Computed values

rev-vdW-DF2 run on Pb6C5Ge (space group P3m1) finished: mean atomic volume = 21.0 Å³/atom
DFT (PBEsol) run on Ir2GeSi (space group P4/mmm, no. 123) (remark: without LO-TO splitting) finished: top zone-centre optical mode = 397 cm^-1
PBE+D3(BJ) run on NaMgAs (space group P4/nmm, no. 129), +2.4% equibiaxial strain in (001) finished: mean atomic volume = 23.1 Å³/atom [observed: unstrained NaMgAs (P4/nmm): volume = 23.18 Å³/atom (diffraction)]
WC run on MgNiFe4O8 (space group R3m, no. 160), shear strain of +3.38% between the [11-20] and [0001] directions finished: magnetic moment per atom = 0.82 Bohr magnetons per atom [observed: MgNiFe4O8 (alloy, Fd-3m): saturation moment per atom = 0.2132 μB (nanostructure, 5 K, SQUID saturation magnetization)]
PBE+D3(BJ) run on WS3 (space group P4/mbm, no. 127) finished: enthalpy of formation = -0.20 eV per atom
revPBE run on Ti3Ni3GeSi2 (space group P-6, no. 174) finished: calculated band-gap energy = 0.00 eV
SevenNet-0+D3(BJ) (machine-learned potential) run on InAlO3 (space group P63/mmc), at 3 GPa finished: mean atomic volume = 10.9 Å³/atom
DFT (PBE) run on bcc W finished: B0 = 306 GPa [observed: bulk modulus = 310 GPa (bcc, 298 K)]
DFT (PBE) run on BaNCSCl (space group P2_1/m, no. 11), +3% strain along the [010] axis, no transverse cell relaxation (remark: without LO-TO splitting) finished: top zone-centre optical mode = 2072 cm^-1
DFT (PBEsol) run on FePd6Au (space group P4/mmm), +1.5% biaxial strain in the (110) plane finished: magnetic moment per atom = 0.58 Bohr magnetons per atom
HSE06@PBE run on Li2TaNbO6 (space group R3, no. 146), +1.5% equibiaxial strain in (0001) finished: calculated band-gap energy = 5.99 eV
DFT (PBEsol) run on GaAlNAs (space group P3m1), -3% biaxial strain in the (0001) plane, other dimensions held finished: average nearest-neighbour interatomic distance = 2.054 Å, shortest As–X distance (X in the first shell) = 2.298 Å, longest As bond length in the first coordination shell = 2.443 Å
PET-MAD-S 1.6 (machine-learned potential) run on SiGeO4 (space group I4_1md, no. 109), uniaxial [001] strain of +1% (remark: without LO-TO splitting) finished: top zone-centre optical mode = 895 cm^-1
PET-OMAD-S (machine-learned potential) run on SnSiO4 (space group Cmmm), +0.8% biaxial strain in the (001) plane finished: frequency of the lowest Γ-point optical mode (negative values denote imaginary frequencies) = 142.4 cm^-1
DFT (PBE) run on PbCdS2 (space group P4/mmm, no. 123), at a pressure of 1.5 GPa finished: mean atomic volume = 23.3 Å³/atom
PBE0 run on hexagonal Gd2O3 (remark: doubtful: the step to a band edge, which was taken from another method's bands, may not hold here) finished: calculated band-gap energy = 6.33 eV [observed: Gd2O3 (cubic, Ia-3): band gap = 5.4 eV]